We ran PBEsol+D3 on a (100) surface slab of AlGaBaTe₄ (film thickness ~8 Å, plane indexed on the ordered lattice, S replacing the outermost Te atoms) and found that its E_vac − E_CBM is 3.23 eV. We ran DFT (r2SCAN) on Cu9Al2In (space group Immm) and found that its ΔH_f is -0.11 eV atom⁻¹. We ran hybrid DFT (HSE06) on CaC2-type BaO₂ and found that its mean atomic volume is 16.5 Å³ per atom. Experimentally, it has a volume of 16.52 Å³/atom (diffraction). When monoclinic Zn₃Au₂Sc₂ (space group C2/m, No. 12) is calculated with PET-OMAD-S (machine-learned potential), the ΔH_f is -0.55 eV atom⁻¹. When InSnSe3 (space group P-31m) is calculated with DFT (LDA) (remark: doubtful: it includes the strain energy of another functional's geometry), the ΔH_f is -0.33 eV atom⁻¹. When the (1 0 0) face of tetragonal Ga₅Hf₂ (space group P4/mbm, No. 127) (14.0-Å-thick slab) is calculated with OFR2, the DOS near E_F (about ±0.2 eV) is 0.677 states/eV per atom. When hexagonal Sn₃Nb₂Zr₃ (space group P6₃/mcm, No. 193) is calculated with mBEEF, the DOS near E_F (about ±0.4 eV) is 0.649 states/eV per atom. When a neutral Se vacancy in LiZn2GaSe4 (space group I-42m) (40-atom cell) is calculated with DFT (r2SCAN), the average outward relaxation of the first-neighbor shell around the defect is -0.138 Å and the displacement d_max of the most displaced host atom is 0.697 Å.